First-principles data

formula; symmetry; theory; mean atomic volume [Å³/atom]; measured
NiWO4; I41/a; r2SCAN+U; 11.3; NiWO4 (P2/c): volume = 10.65 Å³/atom (diffraction)
BaCuP; No. 194; HSE06 hybrid DFT; 23.6; -
Ti₉Be₄B₈Te₃; No. 189; r2SCAN meta-GGA; 11.9; -
LaTh₂H₆; No. 164; r2SCAN+rVV10; 14.0; -
Cu₅ScS₄; No. 10; r2SCAN meta-GGA; 16.0; -
Eu₃BiN; No. 221; r2SCAN meta-GGA; 25.9; -
CsCr₂F₅; No. 12; r2SCAN+U; 17.0; -
Rb₂FePdF₆; No. 139; r2SCAN+U; 15.2; -
TaBO₄; No. 59; HSE06 hybrid DFT; 11.6; TaBO4 (I41/amd): volume = 8.82 Å³/atom (diffraction)
Cs₂NaP; No. 194; r2SCAN meta-GGA; 39.3; -
Ca₂SiB₇; No. 62; r2SCAN meta-GGA; 11.6; -
SrMgO₂; No. 194; DFT (PBE); 13.2; -
U₃Rh₄Ge₄; No. 71; r2SCAN meta-GGA; 18.9; -
Li₂MnAgP₂; No. 122; r2SCAN meta-GGA; 16.4; -
Cs₄SnO₄; No. 15; DFT (PBE); 27.5; Cs4SnO4 (P21/c): volume = 25.88 Å³/atom (diffraction)
H₃Br₃O₂; No. 1; optB86b-vdW; 21.2; -
VCrNi₂Si₂; No. 11; r2SCAN meta-GGA; 12.2; -
MgPt; Pm-3m; DFT (PBE); 15.9; -
LiFe₃Cr₂O₈; No. 44; r2SCAN+U; 10.4; -
LuCo₅Pd₄; No. 139; r2SCAN meta-GGA; 13.7; -
SrNi2Sb2; I4/mmm; r2SCAN meta-GGA; 21.3; -
ZrH₃; No. 223; DFT (PBE); 7.2; -
PdBr₂; No. 15; r2SCAN+rVV10; 26.8; volume = 27.39 Å³/atom (diffraction)
GePH₆Cl; No. 160; r2SCAN+D4; 16.2; -
CuNb₃Se₆; No. 189; r2SCAN+rVV10; 21.1; -
ZnInGaS₄; No. 186; r2SCAN+rVV10; 21.2; -
ThMnAl₂; No. 63; r2SCAN meta-GGA; 21.3; -
NH4NiF3; I4/mcm; r2SCAN meta-GGA; 7.4; -
Sr₂CuReO₆; No. 14; r2SCAN meta-GGA; 12.7; -
K₂PdClF₃; No. 1; r2SCAN meta-GGA; 21.0; -
Cs₂MnO₄; No. 36; r2SCAN+U; 21.4; Cs2MnO4 (Pnma): volume = 20.99 Å³/atom (diffraction)
SbF3; R3m; r2SCAN+D4; 16.4; SbF3 (Ama2): volume = 16.76 Å³/atom (diffraction)